Computed values

In experiments on WS2 (R3m), the ionisation energy is 5.74 eV (film, 1 layer). We ran r2SCAN+rVV10 on the (0001) surface plane of rhombohedral tungsten(IV) sulfide (R3m) and found that its E_vac − E_CBM (semilocal DFT) is 4.12 eV and its depth of the valence band maximum below the vacuum level in semilocal DFT is 5.03 eV.
Experimentally, Al2O3 (R-3c) has a volume of 8.50 Å³/atom (diffraction). When corundum (aluminum(III) oxide) is calculated with HSE06, the volume per atom is 8.5 Å^3/atom.
When tetragonal NaSr4SiS4 (P-42m) is calculated with r2SCAN, the formation energy per atom is -1.94 eV/atom.
When interstitial H in tetragonal Ca2HgCdMo4O16 (P-4) is calculated with the study of a defect in HSE06 (with r2SCAN+rVV10's lattice and size correction), the H⁺ interstitial formation energy at the valence band edge with respect to gas-phase H2 (HSE06 hybrid functional) is -2.12 eV.